Calculated properties

When the Hg_Zn defect in Zn₂Cd₂Se₃Te (C2) (sublattice concentration 1/8) is calculated with DFT-PBEsol, the calculated maximum gap around the Fermi energy is 0.573 eV and the calculated electronic gap between occupied and empty levels is 0.573 eV.

When the Cl_F defect (3-fold site) in beta-ThNa₂F₆ (sublattice concentration 1/18) is calculated with DFT-HSE06, the calculated maximum gap around the Fermi energy is 7.668 eV and the calculated electronic gap between occupied and empty levels is 7.668 eV.

We ran GW (G₀W₀@r2SCAN) on 15R-ZnS (R3m) and found that its calculated maximum gap around the Fermi energy is 3.683 eV and its calculated electronic gap between occupied and empty levels is 3.683 eV. Experimentally, ZnS (β, F-43m) has a band gap of 3.6 eV (0 K).

We ran DFT-HSE06 on the neutral V_In defect (site 2 of 4) in Al₃In₄AsSb₆ (Cm) (42-atom host supercell) and found that its calculated maximum gap around the Fermi energy is 0.564 eV and its calculated electronic gap between occupied and empty levels is 0.000 eV.

We ran DFT-HSE06 on the neutral Te_Zn defect in ZnCd₃Se₂Te₂ (Amm2) (32-atom host supercell) and found that its calculated maximum gap around the Fermi energy is 0.761 eV, its calculated electronic gap between occupied and empty levels is 0.761 eV, its total magnetic moment per cell is 2 μB and its maximum site-projected spin moment is 0.679 μB.

When the O_F defect in potassium hexafluorophosphate (R-3) (dopant: O, 16.7%) is calculated with DFT-HSE06, the calculated maximum gap around the Fermi energy is 4.408 eV, the calculated electronic gap between occupied and empty levels is 3.679 eV, the total magnetic moment per cell is 1 μB and the maximum site-projected spin moment is 0.757 μB.

We ran DFT-HSE06 on the neutral V_O defect (site 4 of 4) in gadolinium pyrosilicate (P2₁/c) (44-atom host supercell) and found that its calculated maximum gap around the Fermi energy is 4.101 eV, its calculated electronic gap between occupied and empty levels is 4.101 eV, its total magnetic moment per cell is 56 μB and its maximum site-projected spin moment is 6.929 μB.

When the Rh_Ga defect in wurtzite gallium arsenide (sublattice concentration 1/24) is calculated with DFT-PBEsol (remark: doubtful), the calculated maximum gap around the Fermi energy is 0.308 eV. Measurements on undoped GaAs (sphalerite, F-43m) find a band gap of 1.42 eV (298 K).

When Nb substituting for Mo in Cs3MoO3F3 (R3) (1 in 4) is calculated with DFT-HSE06, the calculated maximum gap around the Fermi energy is 3.594 eV, the calculated electronic gap between occupied and empty levels is 1.599 eV, the total magnetic moment per cell is 1 μB and the maximum site-projected spin moment is 0.358 μB.

We ran DFT-PBEsol on the Sn_Sc defect in zircon-type scandium vanadate (I4₁/amd) (sublattice concentration 1/6) and found that its calculated maximum gap around the Fermi energy is 2.225 eV and its calculated electronic gap between occupied and empty levels is 0.047 eV. Measurements on undoped ScVO4 (I41/amd) find an optical gap of 3.49 eV (77 K, lowest band of the luminescence excitation spectrum).

When a sheet of GeS is calculated with optPBE-vdW, the calculated maximum gap around the Fermi energy is 2.561 eV and the calculated electronic gap between occupied and empty levels is 2.561 eV.

When CuSrF₄ (I4/mcm) is calculated with LMBJ (remark: doubtful), the calculated maximum gap around the Fermi energy is 4.426 eV.

When the Cu_Fe defect in FeLi₂Br₄ (Cmmm) (sublattice concentration 1/4) is calculated with DFT-HSE06, the calculated maximum gap around the Fermi energy is 2.481 eV, the calculated electronic gap between occupied and empty levels is 1.078 eV, the total magnetic moment per cell is 13 μB and the maximum site-projected spin moment is 3.700 μB.

When the neutral Pd_Bi defect in BiGaPd₂Ti₂ (I-42d) (24-atom host supercell) is calculated with DFT-PBEsol, the calculated maximum gap around the Fermi energy is 0.284 eV and the calculated electronic gap between occupied and empty levels is 0.000 eV.

We ran DFT-r2SCAN on the Pd_Ga defect in hexagonal gallium(II) sulfide (sublattice concentration 1/16) and found that its calculated maximum gap around the Fermi energy is 0.952 eV and its calculated electronic gap between occupied and empty levels is 0.000 eV. As measured, undoped GaS (P63/mmc) has a band gap of 2.5 eV.

We ran DD-RSH-CAM on the neutral V_O defect (site 2 of 5) in zinc oxide (P3m1) (30-atom host supercell) and found that its calculated maximum gap around the Fermi energy is 3.100 eV and its calculated electronic gap between occupied and empty levels is 3.100 eV. Measurements on undoped ZnO (P63mc) find a band gap of 3.3 eV (298 K).

We ran DFT (LDA) on the neutral V_F defect (site 1 of 4) in Ge₂OF₄ (Cc) (28-atom host supercell) and found that its calculated maximum gap around the Fermi energy is 2.471 eV and its calculated electronic gap between occupied and empty levels is 0.570 eV.

When the neutral V_S defect (6-fold site) in BiCuSrS₃ (Cmcm) (36-atom host supercell) is calculated with DFT-HSE06, the calculated maximum gap around the Fermi energy is 1.160 eV and the calculated electronic gap between occupied and empty levels is 1.160 eV.

We ran DFT-HSE06 on the Lu_Ba defect in scheelite-type barium tungstate (sublattice concentration 1/4) and found that its calculated maximum gap around the Fermi energy is 4.147 eV, its calculated electronic gap between occupied and empty levels is 0.187 eV and its maximum site-projected spin moment is 0.609 μB.

We ran TASK on In substituting for Hg (site 2 of 2) in MgCd3Hg2Te6 (C2) (1 in 6) and found that its calculated maximum gap around the Fermi energy is 1.376 eV and its calculated electronic gap between occupied and empty levels is 0.000 eV.

We ran DFT-HSE06 on Pb substituting for Na in Fr2NaAlCl6 (Fm-3m) (1 in 4) and found that its calculated maximum gap around the Fermi energy is 4.772 eV, its calculated electronic gap between occupied and empty levels is 0.000 eV, its total magnetic moment per cell is 1 μB and its maximum site-projected spin moment is 0.316 μB.

We ran AM05 on the neutral Heᵢ defect in ordered Sr₀.₇₅Ca₀.₂₅O (Pm-3m) (32-atom host supercell) and found that its calculated maximum gap around the Fermi energy is 3.292 eV and its calculated electronic gap between occupied and empty levels is 3.292 eV.

We ran DFT-HSE06 on the neutral Cuᵢ defect in Al₂GaP₂As (Cm) (36-atom host supercell) and found that its calculated maximum gap around the Fermi energy is 1.974 eV and its calculated electronic gap between occupied and empty levels is 0.000 eV.

We ran HISS on the Al_In defect in InIrZrMg (F-43m) (sublattice concentration 1/8) and found that its calculated maximum gap around the Fermi energy is 1.231 eV and its calculated electronic gap between occupied and empty levels is 1.231 eV.

We ran HSE12s on the Y_In defect in wolframite-type indium tantalate (sublattice concentration 1/4) and found that its calculated maximum gap around the Fermi energy is 5.684 eV and its calculated electronic gap between occupied and empty levels is 5.684 eV.

When the Sr_Zr defect in monoclinic zirconia (sublattice concentration 1/8) is calculated with DFT-HSE06, the calculated maximum gap around the Fermi energy is 3.599 eV, the calculated electronic gap between occupied and empty levels is 1.253 eV, the total magnetic moment per cell is 2 μB and the maximum site-projected spin moment is 0.583 μB. As measured, undoped ZrO2 (P21/c) has a band gap of 5.5 eV.

We ran GAM on I substituting for Br in a sheet of YFBr2 (1 in 18) and found that its calculated maximum gap around the Fermi energy is 3.283 eV and its calculated electronic gap between occupied and empty levels is 3.283 eV.

When S substituting for O (site 3 of 7) in SrHgAs2O7 (P-1) (7.14% S) is calculated with DFT-r2SCAN, the calculated maximum gap around the Fermi energy is 1.769 eV and the calculated electronic gap between occupied and empty levels is 1.769 eV.

We ran LAK on Li2BF5 (I41/amd) and found that its calculated maximum gap around the Fermi energy is 8.268 eV and its calculated electronic gap between occupied and empty levels is 8.268 eV.

We ran DFT-HSE06 on the neutral Vac_V defect in VAg₂KO₄ (I-42m) (32-atom host supercell) and found that its calculated maximum gap around the Fermi energy is 0.625 eV, its calculated electronic gap between occupied and empty levels is 0.173 eV, its total magnetic moment per cell is 5 μB and its maximum site-projected spin moment is 0.880 μB.

We ran TM on ZnCd₆MgSe₈ (P-42m) and found that its calculated maximum gap around the Fermi energy is 1.080 eV and its calculated electronic gap between occupied and empty levels is 1.080 eV.

When Cl substituting for F in HfVF6 (Fm-3m) (4.17% Cl) is calculated with DFT-HSE06, the calculated maximum gap around the Fermi energy is 3.629 eV, the calculated electronic gap between occupied and empty levels is 3.629 eV, the total magnetic moment per cell is 12 μB and the maximum site-projected spin moment is 2.441 μB.